* HgYP₃O₉ (space group P6̄c2): r2SCAN meta-GGA volume per atom 17 Å^3/atom
* (011̄5)-oriented MgPbF₆ surface (space group R3̄): the study of adsorption in HSE06+D4 (starting from r2SCAN's structures) adsorption energy E_ads of CO calculated using HSE06 with the D4 dispersion correction -0.60 eV
* InMgLiF₆ (space group P321): r2SCAN+rVV10 total magnetic moment per atom 0.0 μB/atom
* GaInS₃ (space group P3̄m1): HSE06 hybrid DFT theoretical energy band gap 1.7 eV; vs expt.: GaInS3 (P61): band gap 2.73 eV (imaging spectroscopic ellipsometry)
* MnOs (space group Pm-3m): r2SCAN meta-GGA density 15.13 g/cc, energy of cohesion 5.73 eV/atom, DOS at the Fermi level 0.431 per eV per atom
* Pt₃CaSrBa (space group Cmcm): r2SCAN+rVV10 density 8.76 g/cc, energy above the convex hull of competing phases 36 meV/atom, energy of cohesion 4.97 eV/atom, DOS at the Fermi level 0.33 per eV per atom
* Be₃TmN₃ (space group P6₃/mmc): HSE06 hybrid DFT (remark: 4f levels left out) theoretical energy band gap 2.3 eV
* PtSe (space group R3̄m): r2SCAN+rVV10 formation energy -0.3 eV/atom